HSEsol predicts that orthorhombic BaI2 (Pnma) has a calculated min. direct gap of 4.15 eV.

HSE06+D3 gives ZnTe (F-43m) a unit-cell parameter a of 6.044 Å. Experimentally, it has a = 6.09 Å (zincblende, 300 K).

rev-vdW-DF2 gives K2CuIn3Se6 (C2/c) a volume of 29.4 Å³/atom. In experiments on K2CuIn3Se6 (C2/c), the volume is 28.88 Å³/atom (293 K, diffraction).

LDA gives triclinic CuWO4 a modulus of elasticity in shear (isotropic) of 59.9 GPa, a Young's modulus (isotropic average) of 156 GPa, a polycrystalline Poisson's ratio ν of 0.304, an elastic tensor component C11 of 204 GPa, an elastic tensor component C12 of 129 GPa and an elastic tensor component C13 of 119 GPa.

G0W0@r2SCAN predicts that scheelite-type SrMoO4 (I41/a) (on the r2SCAN structure) has a calculated min. direct gap of 6.18 eV.

r2SCAN+D3 gives Tl2Cd2(SO4)3 (P2_13) (remark: D3 may have made this false) an elastic tensor component C33 of 66.2 GPa, an elastic tensor component C44 of 21.1 GPa and an elastic tensor component C66 of 21.1 GPa. Experimentally, Tl2Cd2(SO4)3 (P213) has a C44 of 19.5 GPa (I (cubic), single crystal, Brillouin scattering).

PBE0 gives Eu2W3O12 (C2/c) an E_f of -2.49 eV atom⁻¹.

vdW-DF2 gives EuPd2Si2 (I4/mmm) a unit-cell parameter a of 4.437 Å and a lattice constant c of 10.005 Å. In experiments on it, a = 4.16 Å (50 K).

r2SCAN+rVV10 predicts that Fe2P-type Pt2Ge (P-62m) has an E_f of -0.36 eV atom⁻¹.

r2SCAN+rVV10 gives KIn(TeO3)2 (Pnma) a calculated min. direct gap of 3.16 eV.

vdW-DF2 predicts that rock salt YbAs has a volume of 26.8 Å³/atom. In the lab, it shows a volume of 23.12 Å³/atom (diffraction).

r²SCAN gives monoclinic WO3 (P2_1/c) an E_f of -2.32 eV atom⁻¹. As measured, it has a formation enthalpy of -842.9 kJ/mol.

B3LYP predicts that 1T-TiS2 (remark: it relaxed far from the starting structure) has a calculated min. direct gap of 1.51 eV.

HSEsol gives rock salt EuSe an electronic part of the relative permittivity (ε_el) of 6.74. As measured, EuSe (Fm-3m) has an electronic permittivity of 5.

HSE06+D3 gives NaInTe2 (I4/mcm) a volume of 28.5 Å³/atom. In the lab, it shows a volume of 31.53 Å³/atom (diffraction).

HSE06 with spin-orbit coupling gives beta-CdTeO3 (at the r2SCAN geometry) a calculated bandgap energy of 3.81 eV. Experiment gives CdTeO3 (phase not stated) a band gap of 3.9 eV (direct).

rVV10 gives LaRu4Sb12 (Im-3) an elastic tensor component C33 of 174 GPa, an elastic tensor component C44 of 36.3 GPa and an elastic tensor component C66 of 36.3 GPa.

r²SCAN predicts that SbSeI (Pnma) has an E_f of -0.36 eV atom⁻¹. In experiments on it, the formation enthalpy is -22.3 kcal/mol (vapour pressure measurement).

rVV10 predicts that Be3Al2Si6O18 (P6/mcc) has an E_f of -2.94 eV atom⁻¹. As measured, Be3Al2Si6O18 (P6/mcc) has a formation enthalpy of -9007 kJ/mol (beryl, 298 K).

HSE06 gives rock salt NbC an elastic tensor component C33 of 740 GPa, an elastic tensor component C44 of 195 GPa and an elastic tensor component C66 of 195 GPa. When NbC (Fm-3m) is measured, the C44 is 150 GPa (rock salt, single crystal).

r²SCAN gives CoSn-type RhPb an E_f of -0.15 eV atom⁻¹. In experiments on it, the formation enthalpy is -33 kJ/mol, or -0.171 eV/atom (high-temperature direct synthesis calorimetry).

r2SCAN+D4 predicts that EuZnGeS4 (Fddd) has an E_f of -1.14 eV atom⁻¹.

r2SCAN+D3 gives kamiokite (Fe2Mo3O8) (remark: D3 may have made this false; in its own antiferromagnetic order) a magnetization M of 0.00 μ_B/atom.

optB88-vdW gives fluorite CaF2 a unit-cell parameter a of 5.456 Å. When it is measured, a = 5.463 Å (diffraction).